DFT results

Within r²SCAN+rVV10, bismuth iridium iodide (Bi2IrI3) in C2/m is found to have a magnetic moment of 0.0 μB per atom. sodium thallium tantalum oxide (NaTlTa2O6) in R-3 was studied in DFT (r2SCAN), where its formation energy from the elements equals -2.7 eV/atom. KTaO3 in Pm-3m was studied in r²SCAN+rVV10, where its volume equals 13 Å³ per atom. Experiment gives it a volume of 12.69 Å³/atom (298 K, diffraction). CsAu (caesium auride) in Cmcm was studied in hybrid DFT (HSE06), where its calculated min. direct gap equals 0.43 eV. Within HSE06+D3, Al4O5Cl2 in Immm is found to have a magnetic moment of 0.0 μB per atom. lithium hafnium nitride (Li2HfN2) in R-3m was studied in hybrid DFT (HSE06), where its calculated min. direct gap equals 3.18 eV. delta-Sb2Te was studied in r²SCAN+rVV10, where its formation energy from the elements equals -0.1 eV/atom. thallium tantalum oxide (TlTaO4) in Pnc2 was studied in hybrid DFT (HSE06), where its magnetic moment equals 0.0 μB per atom. sodium silver sulfide (NaAg3S2) in C2/m was studied in r²SCAN+rVV10, where its calculated min. direct gap equals 0.86 eV. intermetallic Ti3Fe2Co2Sn in R-3m was studied in DFT (PBEsol), where its volume equals 13 Å³ per atom. LaBiIrO6 in P21 was studied in DFT (r2SCAN), where its ρ equals 8.03 g/cm^3, its ΔE vs. competing phases equals 18 meV/atom and its atomisation energy per atom equals 5.13 eV/atom. lithium platinum selenide (LiPt2Se3) in P-3m1 was studied in hybrid DFT (HSE06), where its calculated min. direct gap equals 1.16 eV.